BaCd2Sb2 (P-3m1): calculated and measured properties

Lattice constant a: calculated: r²SCAN 4.819 Å; PBEsol 4.771 Å; PBE 4.867 Å | expt.: 4.77 Å (single crystal, single-crystal X-ray diffraction)
Lattice constant c: calculated: PBE 8.141 Å; PBEsol 7.976 Å; r²SCAN 8.15 Å | expt.: 8.08 Å (single crystal, single-crystal X-ray diffraction)